DFT results

Within PET-OMAD-S (machine-learned potential), tetragonal ZrVC2 (P4/mmm) is found to have an elastic constant C44 of 131.8 GPa, a Poisson's ratio (Hill average) of 0.240, a longitudinal speed of sound in a polycrystal of 8.534 km/s, a transverse speed of sound in a polycrystal of 4.989 km/s and an elastic Debye temperature of 744.5 K.

Sr2SeSO2 (R3m) was studied in SevenNet-l3i5 (machine-learned potential), where its elastic constant C44 equals 16.91 GPa.

Within revPBE, fcc platinum is found to have an elastic constant C44 of 58.97 GPa. As measured, it has a C44 of 77 GPa (extrapolated to 0 K).

Within SevenNet-0 (machine-learned potential), tetragonal BaSrRuO4 (I4mm) is found to have an elastic constant C44 of 37.37 GPa.